Computed values

- Co2 La1 Pb1 Si1 (space group I4mm): r²SCAN density 8.653 g/cm³, mean distance to the nearest neighbour 2.484 Å, lattice constant a 4.076 Å, lattice constant c 11.37 Å, mean distance from the Pb site to its 4 nearest neighbours 2.603 Å
- Cd1 H1 Sb1 Sr1 (space group P3m1): MACE-MPA-0 (machine-learned potential) lowest optical phonon at the zone centre (negative if imaginary) 92.76 cm⁻¹
- Ba1 Cu4 O6 Pb1 (space group C2/m): HSE (remark: doubtful: the cell and its end members may not have kept one structure) energy of mixing from BaCu2O3 and PbCu2O3 in the Cmmm structure 0.235 meV/atom
- Cs1 H2 Na1 Pd1 (space group I4mm), -0.75% equibiaxial strain in (001): GGA-PBEsol theoretical smallest direct gap 0.882 eV
- strontium hafnium oxide (SrHfO3) (space group R-3c): DD-RSH-CAM theoretical smallest direct gap 7.037 eV; vs experimental value: SrHfO3 (Pnma): band gap = 6.1 eV (film, spectroscopic ellipsometry)
- HfSeTe (space group C2/m): rVV10 density of states within about 0.2 eV of the Fermi level 0.121 states/eV per atom
- Br1 Cl1 Cu1 Li4 P1 (space group Imm2): r2SCAN+D3(BJ) mean electron mass 0.53 m_e
- Ag3 Fr1 Rb2 Sb2 (space group R-3m): GGA-PBEsol energy of formation -0.3 eV/atom
- Bi3 Ga1 Se3 Te3 (space group Pm): HSE theoretical smallest direct gap 1.015 eV
- B2 CoHf (space group Pm-3m): HSE (remark: not the ground state; without LO-TO splitting) top optical phonon 184 cm-1
- Al2STe2 (space group Imm2): SCAN+rVV10 energy of formation -0.7 eV/atom
- Al4Sb3Se (space group Pmm2): GGA-PBEsol (remark: without LO-TO splitting) top optical phonon 301 cm-1
- Ga2 In5 N7 (space group R3m): r²SCAN energy of formation -0.2 eV/atom
- Hf4 Pd1 (space group I4/mmm): r²SCAN energy of formation -0.3 eV/atom
- iron thiochromite (FeCr2S4) (space group C2/m), 3 GPa: r2SCAN-L density of states within about 0.2 eV of the Fermi level 0.687 states/eV per atom
- Cd3 Hg3 Se2 Te4 (space group C222): r2SCAN+D3(BJ)-ATM volume 33 Å³/atom
- Ni3 Pd1 (space group I4/mmm), constrained to the Pt3Pd lattice: SCAN net moment 0.8 μB/atom; vs experimental value: unstrained Ni0.75Pd0.25 (alloy, Fm-3m): saturation moment per atom = 0.59 μB
- BaPb3S4 (space group Cmmm), +0.8% uniaxial strain along [010]: DFT-LDA theoretical band gap 0.8 eV
- SrCaPb2TeS3 (space group Pm): r2SCAN+rVV10 volume 28 Å³/atom
- Au3 Cu1 (space group P63/mmc): MACE-MPA-0 (machine-learned potential) energy of formation 0.0 eV/atom; vs experimental value: Au3 Cu1 (phase not stated): formation enthalpy = -16.1 kJ/mol (298 K)
- Ca2 Cs1 Rb1 Sb2 (space group P4mm): r²SCAN volume 42 Å³/atom
- scheelite-type BaMoO4 (space group I41/a), +1.5% biaxial strain in the (001) plane: r²SCAN theoretical band gap 4.5 eV; vs experimental value: unstrained BaMoO4 (scheelite, I41/a): optical gap = 4.3 eV (powder, solid-state synthesis at 900 C, crystallite size 154 nm, UV-Vis absorption)
- Al2 Ca1 Ga1 Si1 (space group I4mm), constrained to the BaAl2GaSi lattice: HSE theoretical band gap 0.0 eV
- cadmium carbodiimide (CdCN2) (space group I-4m2): r²SCAN energy of formation 0.0 eV/atom
- Ca1 Cd1 K2 P2 (space group P-4m2): r²SCAN (remark: without LO-TO splitting) top optical phonon 293 cm-1
- Bi1 Ca2 Mg2 P2 Sb1 Sr2 (space group Cm): GGA-PBEsol lowest optical phonon at the zone centre (negative if imaginary) 45.62 cm⁻¹
- La4RuCu (space group Cmmm), on the lattice of La4RuIr: HSEsol density of states within about 0.2 eV of the Fermi level 1.148 states/eV per atom
- BaSi2 (space group C2/m): PET-OMAD-S (machine-learned potential) volume 25 Å³/atom; vs experimental value: BaSi2 (P-3m1): volume = 25.20 Å³/atom (diffraction)
- YNiAg (space group Cmcm): r²SCAN density 7.537 g/cm³, mean distance to the nearest neighbour 2.736 Å, lattice constant a 4.168 Å, lattice constant b 9.546 Å, lattice constant c 5.659 Å, mean distance from the Ni site to its 9 nearest neighbours 2.807 Å
- NaCu2VSe4 (space group P-42m): BLYP (remark: doubtful) hole mass (harmonic mean over directions) 0.798 m_e
- Sn1 Ti2 (space group I4/mmm), +1.2% shear deformation between [001] and [100]: HSE density of states within about 0.2 eV of the Fermi level 0.785 states/eV per atom, mean Fermi velocity 2.228 10⁵ m/s, energy relative to the unstrained cell 0.737 meV/atom, shear stress 1.104 GPa
- Ge1 O4 Sn1 (space group I41md): GGA-PBEsol (remark: doubtful) mean electronic relative permittivity 4.684, long-wavelength refractive index (mean over directions) 2.164